Calculated properties

Formula	Symmetry	Theory	Bulk resistivity at room temperature [μΩ-cm]	observed
Au5Ag5Rb2	Pmmm	r²SCAN	10.9	-
Be2NiCo	P4/mmm	r²SCAN	5.0	-
SnYSi	Cmcm	GGA-PBEsol	15.5	-
Mg3Zr8N11	R-3m	r²SCAN	56.1	-
Ti4B2C2O	P-3m1	GGA-PBEsol	13.2	-
BaCaN4	C2/m	GGA-PBEsol	22.9	-
Hf3TlS6	P-3m1	r²SCAN	155.7	-
NdB2C	Pmma	r²SCAN	17.4	-
Ti3Se4	P6_3/m	GGA-PBEsol	58.8	Ti3Se4 (C2/m): resistivity = 400 μΩ cm (polycrystal, 300 K, van der Pauw)
Zr4B6S	P-6m2	r²SCAN	10.0	-
zirconium disilicide (ZrSi2)	P4_2/nmc	r²SCAN	22.4	ZrSi2 (Cmcm): resistivity = 35 μΩ cm
Ga8Ni9Mg2	R-3m	r²SCAN	9.5	-
Ag2PdLi2	P4/mmm	r²SCAN	4.5	-
In2CsSbAs	Pmmn	GGA-PBEsol	41.0	-
Ti6Si2C	P-62m	GGA-PBEsol	19.0	-
HgTi5B8	P-6m2	r²SCAN	20.3	-
NbTi2B6	P6/mmm	r²SCAN	6.9	-
IrGe	Pnma	r²SCAN	34.3	-
SrCuZnAl3	P-6m2	r²SCAN	11.0	-
TiHf2C3	P-3m1	r²SCAN	14.2	-
ScBeB4	Cmmm	r²SCAN	9.2	-
GaPd2Li	I4/mmm	r²SCAN	5.0	-
NiCaGe2	Cmcm	r²SCAN	21.9	-
Ga2NiLa	C2/m	r²SCAN	73.7	-